Calculated properties

Crystal	Space group	Case	Functional	Remark	Phonon-limited resistivity at 300 K [μΩ cm]	experimental value
Au2Ba	P6/mmm	+1% biaxial strain in the (10-10) plane	DFT (PBEsol)	-	19	-
Zn3Ti	Fm-3m	-	DFT (PBEsol)	-	21	-
hexagonal niobium diboride	-	-	r2SCAN meta-GGA	-	10	resistivity 32 μΩ cm (hexagonal)
beta-brass (CuZn)	Pm-3m	at 12 GPa	r2SCAN meta-GGA	-	3	CuZn (Pm-3m) at ambient pressure: resistivity 5 μΩ cm
Pt3In	Pm-3m	on the lattice of Ag3In	DFT (PBEsol)	-	40	-
Lu	P63/mmc	-	DFT (PBEsol)	-	38	resistivity 58.2 μΩ cm (hcp, 298 K)
hcp sodium	-	-	r2SCAN meta-GGA	-	3	Na (bcc, Im-3m): resistivity 4.77 μΩ cm (293 K)
MoWTaAs3	P3m1	-	DFT (PBEsol)	-	23	-
Ti2GaC MAX phase	P63/mmc	-	DFT (PBEsol)	doubtful	13	-
Be	P63/mmc	+2.4% uniaxial strain along [0001]	r2SCAN meta-GGA	doubtful	4	unstrained Be (P63/mmc): resistivity 4.2 μΩ cm (polycrystal, commercially pure grade, up to 1.5% BeO)
fcc gold	-	at 2 GPa	r2SCAN meta-GGA	-	3	Au (Fm-3m) at ambient pressure: resistivity 2.2 μΩ cm (bulk value)
γ-VH2	Fm-3m	-0.5% biaxial strain in the (001) plane	r2SCAN meta-GGA	-	14	-
PtCu	P-6m2	-	r2SCAN meta-GGA	-	4	-
CsCl-type ruthenium aluminide	-	+4.5% shear strain between [110] and [001]	DFT (PBEsol)	-	7	unstrained RuAl (Pm-3m): resistivity 14.3 μΩ cm (polycrystal, 300 K, van der Pauw)
Ir3Hf	Pm-3m	-	DFT (PBEsol)	-	11	-
AlCuAg	P3m1	-	DFT (PBEsol)	-	7	-